1. ScAgS2 in P3m1: MACE-MPA-0 (machine-learned potential) formation energy -1.2 eV/atom
2. HfS3 in Cmcm: r2SCAN meta-GGA mean electron effective mass 0.63 m_e
3. PtRhCo8 in P4/m, +1% biaxial strain in the (001) plane: PBEsol+DMFT largest lasting moment of a d shell in the paramagnet 0.970 μB, largest instantaneous moment of a d shell 1.697 μB, mass enhancement of the quasiparticles 2.567
4. GaAl2As3 in P3m1, +1.2% biaxial strain in the (0001) plane: r2SCAN+D3(BJ) hole mass (harmonic mean over directions) 0.244 m_e
5. Fe5Co2Ni in P4/mmm: DFT (PBEsol) volume 11 Å³/atom
6. NbIrCo2 in Amm2, +2% uniaxial strain along [010]: SevenNet-0 (machine-learned potential) volume 13 Å³/atom
7. Co3Rh5 in P4/mmm: DFT (PBEsol) density 11.57 g/cm³, mean distance to the nearest neighbour 2.547 Å, lattice constant a 2.630 Å, lattice constant c 14.34 Å, mean distance from the Rh site to its 12 nearest neighbours 2.612 Å
8. CrSBr in Pmmn, on the lattice of CrSCl: v2-sregTM net magnetic moment 1.0 μB/atom; vs measured: unstrained CrSBr (orthorhombic layered van der Waals, Pmmn): saturation moment per atom 0.9167 μB (single crystal, in a saturating field, magnetization)
9. NaMnO2 in P-1, on the lattice of AgMnO2: PBE0 calculated band gap 2.1 eV
10. Ca3Ag4In2 in C2/m, +2.4% uniaxial strain along [100]: DFT (PBEsol) volume 24 Å³/atom
11. Y2Cu4Bi5 in I4/mmm: DFT (PBEsol) formation energy -0.2 eV/atom
12. C14H10N4O4 in P-1, -2.4% uniaxial strain along [100], other dimensions held: rVV10 energy relative to the unstrained cell 0.338 meV/atom, uniaxial stress, positive in tension -0.478 GPa